Simulation summary

## In4BAs3Sb2 (Cm), (001)-plane biaxial strain: +2%
SG4 results
volume per atom: 27.4 Å^3/atom

## Mg2CdZnTe4 (I-42m), (001)-plane biaxial strain: -2%
PET-MAD-S 1.6+D3(BJ) (machine-learned potential) results
volume per atom: 31.6 Å^3/atom

## B6PBi3Sb2 (P3m1)
GAM results
volume per atom: 18.4 Å^3/atom

## YAP (yttrium monoaluminate), (001)-plane biaxial strain: -0.5%
PET-MAD-S 1.6 (machine-learned potential) results
volume per atom: 10.1 Å^3/atom
observed: unstrained YAlO3 (P63/mmc): volume = 12.34 Å³/atom (diffraction)

## RbAuSe (Cmcm), (001)-plane biaxial strain: +1%
PET-OMAD-S+D3(BJ) (machine-learned potential) results
volume per atom: 29.0 Å^3/atom
observed: unstrained RbAuSe (Cmcm): volume = 31.76 Å³/atom (diffraction)

## MoNi9As2 (P4/mmm)
SevenNet-l3i5 (machine-learned potential) results
volume per atom: 11.5 Å^3/atom

## AgYPo2 (Imma)
PET-MAD-S 1.6 (machine-learned potential) results
volume per atom: 31.4 Å^3/atom

## MnIrNiAl (Pmmm)
hybrid DFT (HSE06) results
remark: doubtful: it relaxed to a cell whose proportions differ from the given one's by over 8%
volume per atom: 13.3 Å^3/atom